DFT results

CrSBr (space group Pmmn) by vdW-DF-C09 => magnetic moment 1.0 μ_B/atom; vs measured: saturation moment per atom 0.9167 μB (orthorhombic layered van der Waals, single crystal, in a saturating field, magnetization)
Ba3CoCrO6 (space group R-3c) by DFT-r2SCAN => magnetic moment 0.3 μ_B/atom
MnCo2Ge (space group Fm-3m) by DFT-PBE => magnetic moment 1.2 μ_B/atom; vs measured: saturation moment per atom 1.245 μB (5 K, SQUID magnetometry)
Ni4TiAl3 (space group Im-3m), with the lattice vectors of Ni4Al3Sn by DFT-PBEsol => magnetic moment 0.0 μ_B/atom
rokühnite (H4FeO2Cl2), under biaxial strain of +1.5% in the (010) plane, other dimensions fixed by PBEsol+U => magnetic moment 0.4 μ_B/atom; vs measured: unstrained H4FeO2Cl2 (C2/m): saturation moment per atom 0.4722 μB (in a saturating field, 4 K, static-field magnetization)
MnCo3Pt2Pd2 (space group Pmmm) by DFT-PBEsol => magnetic moment 1.1 μ_B/atom
Sr2LaFe4O8 (space group Cmmm) by PBE+U => magnetic moment 0.1 μ_B/atom
TiCo6Ge3Si3 (space group P-6m2), under an applied pressure of 6 GPa by DFT-PBEsol => magnetic moment 0.0 μ_B/atom
CoNi6Al (space group P4/mmm), with the lattice vectors of TiNi6Al by DFT-PBE => magnetic moment 0.6 μ_B/atom
VSe2 (vanadium diselenide) (space group P-3m1), (0001) in-plane biaxial strain of +2.25% by HSEsol => magnetic moment 0.0 μ_B/atom
FeCoPd (space group I4mm) by DFT-PBE => magnetic moment 1.7 μ_B/atom
BaCrSTe (space group Pmm2) by DFT-r2SCAN => magnetic moment 1.0 μ_B/atom
SrCo3O4 (space group Pm-3m) by DFT-HSE06 => magnetic moment 1.1 μ_B/atom
FePd (iron palladium) (space group P63/mmc), [1-100], [0001] shear strain component = +5.4% by DFT-PBEsol => magnetic moment 1.6 μ_B/atom; vs measured: unstrained FePd (disordered fcc, Fm-3m): saturation moment per atom 1.5 μB (298 K, atomically disordered)
Fe4Co2PtNi (space group Amm2), -2.4% axial strain in the [100] direction by DFT-PBE => magnetic moment 1.9 μ_B/atom
bcc iron by DFT-PBE => magnetic moment 2.2 μ_B/atom; vs measured: saturation moment per atom 2.22 μB (bulk)
RuNiCu2 (space group P4/mmm) by DFT-PBEsol => magnetic moment 0.4 μ_B/atom
LiCo3O6 (space group C2/m), under biaxial strain of +2% in the (001) plane, other dimensions fixed by vdW-DF-C09 => magnetic moment 0.2 μ_B/atom
CaCu5-type lanthanum pentanickel by PW91 => magnetic moment 0.2 μ_B/atom
PrLiOS (space group P4/nmm) by DFT-PBEsol => magnetic moment 0.5 μ_B/atom
Co2PtNi (space group Cmmm) by DFT-PBE => magnetic moment 1.1 μ_B/atom
FeCoPtNi (space group Pmmm), [010], [100] shear strain component = +1.5% by DFT-PBEsol => magnetic moment 1.4 μ_B/atom; vs measured: unstrained FeCoPtNi (alloy, Fm-3m): saturation moment per atom 1.452 μB (50 K, isothermal magnetization)
RuFe2Pd (space group P4/mmm) by vdW-DF-cx (remark: doubtful) => magnetic moment 0.0 μ_B/atom
Co7PtPd6 (space group P4/mmm), at 12 GPa by WC => magnetic moment 1.1 μ_B/atom
LiCr7O12 (space group Im-3) by PBE+U => magnetic moment 0.9 μ_B/atom
Cs2AgFe3F12 (space group C2/m) by DFT-r2SCAN => magnetic moment 0.3 μ_B/atom
InCoO3 (space group Pm-3m) by DFT-r2SCAN => magnetic moment 0.0 μ_B/atom
NiFe (space group Pm-3m) by DFT-PBEsol => magnetic moment 1.7 μ_B/atom; vs measured: Fe0.5Ni0.5 (alloy, Fm-3m): saturation moment per atom 1.69 μB (experimental value quoted from Swartzendruber et al.)
Ni (nickel) (space group I4/mmm), under an applied pressure of 2 GPa by DFT-r2SCAN => magnetic moment 0.6 μ_B/atom; vs measured: Ni (fcc, Fm-3m) at ambient pressure: saturation moment per atom 0.6 μB
InSbNi2O6 (space group R3), under biaxial strain of +2% in the (0001) plane, other dimensions fixed by DFT-r2SCAN => magnetic moment 0.0 μ_B/atom
Ge6CoNiAs6 (space group P21) by DFT-PBE => magnetic moment 0.0 μ_B/atom
MnCuTe2 (space group P-3m1), [11-20], [0001] shear strain component = +4.5% by DFT-PBE => magnetic moment 1.0 μ_B/atom